* Pt₃Mn₃Fe (#1): PBEsol volume 13.3 Å³/atom
* antifluorite Mg2Ge (Fm-3m): r2SCAN bulk modulus 57 GPa; vs expt.: bulk modulus = 54.6 GPa (Voigt average from measured stiffnesses)
* Nb5W4Co (P4/mmm): HSE06 (remark: not the ground state; doubtful) volume 16.2 Å³/atom
* Sc₄AsSe₃ (#139): r²SCAN+D3(BJ)+SOC density of states within about 0.2 eV of the Fermi level 0.475 states/eV per atom
* CrMo₅N₆ (#12): r2SCAN density of states within about 0.4 eV of the Fermi level 0.492 states/eV per atom, spin polarisation near the Fermi level 6.93 %, largest spin moment on one atom 2.549 μB
* Nb₂CaKO₆ (#65): r2SCAN volume 12.7 Å³/atom
* MgSnZn2O4 (P2/m): PBEsol volume 11.5 Å³/atom
* TiSi₂O₆ (#5), [010] axis strained uniaxially by +1.2%: PBEsol (remark: doubtful) mean electron effective mass 5.07 m_e
* AlNaMg₂Se₄ (#121): r2SCAN lowest optical phonon at the zone centre (negative if imaginary) 71.32 cm⁻¹
* PdTl₂F₃Br (#38), [001]–[100] shear strain: +4.5%: PBEsol hole mass (harmonic mean over directions) 0.866 m_e, energy relative to the unstrained cell 0.949 meV/atom, shear stress 0.297 GPa
* SrLi₂O₂ (#164): PBEsol formation energy -2.21 eV/atom
* C₄F₁₂O₅Sb₂ (#15), at 3 GPa: HSE06+D3(BJ) volume 12.1 Å³/atom; vs expt.: C4F12O5Sb2 (C2/c) at ambient pressure: volume = 14.76 Å³/atom (diffraction)
* Hf2Ni3Si4 (P-3m1): PET-OMat-S (machine-learned potential) volume 15.4 Å³/atom
* G-phase Al₁₂Mn, [111] axis strained uniaxially by -0.75%: MS-PBEl density of states within about 0.4 eV of the Fermi level 0.268 states/eV per atom
* Ni₅Nb (#12): GAM volume 12.0 Å³/atom
* Hf2BiAs (R-3m): PBEsol bulk modulus 108 GPa